DFT results

Crystal & Symmetry & Case & Theory & Remark & Result & measured \\
\hline
AlGaInBAs$_{4}$ & I$\bar{4}$, No. 82 & in the InGaAlBP$_{4}$ lattice & DFT (PBEsol) & doubtful & ε(0) 13.5 & - \\
Ni3TeO6-type ScSbMn$_{2}$O$_{6}$ & - & - & DFT (PBEsol) & not the ground state; without LO-TO splitting & highest Γ-point phonon frequency 676 cm⁻¹ & - \\
Nb$_{2}$Ti & I4/mmm, No. 139 & - & AM05 & - & average volume per atom 17.2 Å^3/atom & - \\
MoAu6Al & P4/mmm & - & hybrid DFT (HSE06) & not the ground state & D(E) averaged from about 0.2 eV below to about 0.2 eV above E$_{F}$ 0.348 states/eV per atom; spin polarization near E$_{F}$ -11.95 %; maximum local spin moment 3.109 μB & - \\
rocksaline MoMgN$_{2}$ & - & biaxial ε$_{∥}$ = +4.5%, (10$\bar{1}$0) plane & r²SCAN+D3(BJ) & without LO-TO splitting & highest Γ-point phonon frequency 744 cm⁻¹ & - \\
BeHgGeTe4 & I-4 & - & DFT (PBEsol) & - & average volume per atom 29.3 Å^3/atom & - \\
CuLiAuPSe$_{4}$ & I$\bar{4}$, No. 82 & +1.5% uniaxial deformation along [001] & r²SCAN+SOC & - & E$_{strain}$ 0.473 meV per atom; uniaxial stress σ (positive in tension) 0.462 GPa & - \\
Al$_{5}$Cu$_{3}$ & Pmm2, No. 25 & - & MS-B86bl & - & calculated VBM–CBM gap 0.00 eV & - \\
Sc5GaN6 & Pmmm & - & PET-OMAD-S (machine-learned potential) & without LO-TO splitting & highest Γ-point phonon frequency 667 cm⁻¹ & - \\
Rb3Sc2AlSb3H3 & R3 & - & hybrid DFT (HSE06) & - & average volume per atom 30.2 Å^3/atom & - \\
2H-tungsten(IV) selenide & - & [11$\bar{2}$0], [0001] shear strain component = +3.6% & rev-vdW-DF2 & - & calculated VBM–CBM gap 0.95 eV & WSe2 (P63/mmc): band gap 1.2 eV (n-type) \\
ordered Ga$_{0.5}$Al$_{0.5}$N & P3m1, No. 156 & P = 3 GPa & PET-OMAD-S (machine-learned potential) & - & mean phonon thermal conductivity κ$_{ph}$ at a temperature of 300 K 172.8 W m⁻¹ K⁻¹; κ$_{lat}$ ⊥ c at 300 K 198.9 W m⁻¹ K⁻¹; lattice thermal conductivity κ$_{L}$ along c at 300 K 120.6 W m⁻¹ K⁻¹; mean phonon thermal conductivity κ$_{ph}$ at 300 K, excluding phonon-isotope scattering 187.8 W m⁻¹ K⁻¹ & - \\
PdSc$_{2}$Mg$_{2}$ & I4/mmm, No. 139 & - & PET-OMAD-S (machine-learned potential) & - & lowest ω$_{opt}$(Γ) (< 0 if imaginary) 108.0 cm⁻¹ & - \\
Ga$_{2}$CuS$_{4}$ & I$\bar{4}$, No. 82 & - & DFT (PBEsol) & without LO-TO splitting & highest Γ-point phonon frequency 352 cm⁻¹ & - \\
ordered CdSe$_{0.5}$Te$_{0.5}$ & I$\bar{4}$2d, No. 122 & - & PET-OMAD-S (machine-learned potential) & - & incompressibility 45 GPa & - \\
ordered AlP$_{0.5}$Sb$_{0.5}$ & Cm, No. 8 & - & SevenNet-l3i5 (machine-learned potential) & - & formation energy per atom -0.35 eV per atom & - \\
CsO$_{4}$Br & F$\bar{4}$3m, No. 216 & - & PBEsol+D3(BJ) & - & average volume per atom 21.0 Å^3/atom & CsO4Br (I41/amd): volume 20.42 Å³/atom (diffraction) \\
P$_{2}$Se & P2$_{1}$/m, No. 11 & biaxial ε$_{∥}$ = -1.5%, (001) plane & r²SCAN+D3(BJ) & - & lowest ω$_{opt}$(Γ) (< 0 if imaginary) 84.39 cm⁻¹ & - \\
VNb$_{6}$ & C2/m, No. 12 & - & N12 & - & D(E) averaged from about 0.2 eV below to about 0.2 eV above E$_{F}$ 1.459 states/eV per atom & - \\
BSF & Amm2, No. 38 & - & HSE06+D3 & - & average volume per atom 18.4 Å^3/atom & - \\
W3VSi2C6 & P3m1 & at 2.5 GPa & mBEEF & - & D(E) averaged from about 0.4 eV below to about 0.4 eV above E$_{F}$ 0.469 states/eV per atom & - \\
Zr$_{3}$MgN & Pmmm, No. 47 & - & DFT (PBEsol) & - & calculated VBM–CBM gap 0.00 eV & - \\
CaCd3F4Cl4 & Pm & - & r²SCAN+D3(BJ) & - & Γ-point frequency of the computational cell's topmost phonon branch 369.0 cm⁻¹; energy of mixing ΔE$_{mix}$ (reference states: CdFCl and CaFCl, both in space group R$\bar{3}$m) -2.276 meV per atom & - \\
NbRu2Pt & P4/mmm & +2.25% shear strain between [100] and [001] & hybrid DFT (HSE06) & without LO-TO splitting & highest Γ-point phonon frequency 230 cm⁻¹ & - \\
FeLiF$_{6}$ & P312, No. 149 & in the LiRuF$_{6}$ lattice & DFT (r2SCAN) & - & calculated VBM–CBM gap 2.24 eV & - \\
InGaAl2Sb2As2 & Cm & +1.2% uniaxial strain along [010] & M06-2X & - & calculated smallest valence-to-conduction band gap at the same k-point 3.471 eV & - \\
RuRb$_{2}$Br$_{6}$ & Fm$\bar{3}$m, No. 225 & - & OFR2 & - & D(E) averaged from about 0.2 eV below to about 0.2 eV above E$_{F}$ 0.622 states/eV per atom; spin polarization near E$_{F}$ -99.99 %; maximum local spin moment 1.392 μB & - \\
Sc4Sb3Se & Pm-3m & - & hybrid DFT (HSE06) & - & average volume per atom 24.1 Å^3/atom & - \\
Sn$_{2}$YMg & P4/mmm, No. 123 & - & HISS & - & average volume per atom 24.5 Å^3/atom & - \\
SnAl$_{2}$Mn$_{3}$ & P$\bar{3}$m1, No. 164 & - & DFT-LDA & - & formation energy per atom 0.01 eV per atom & - \\
IrRuMoMg & F$\bar{4}$3m, No. 216 & in the MgTaRuIr lattice & DFT-LDA & - & magnetization M 0.00 Bohr magnetons per atom & - \\
TiCoAl5 & P4/mmm & - & DFT (PBEsol) & - & lowest ω$_{opt}$(Γ) (< 0 if imaginary) 194.2 cm⁻¹; 300 K lattice-scattering resistivity in the basal plane 10.68 μΩ cm; e-ph resistivity at 300 K (I ∥ c) 15.50 μΩ cm; e-ph coupling constant 0.220; electron MFP at 300 K 12.87 nm & - \\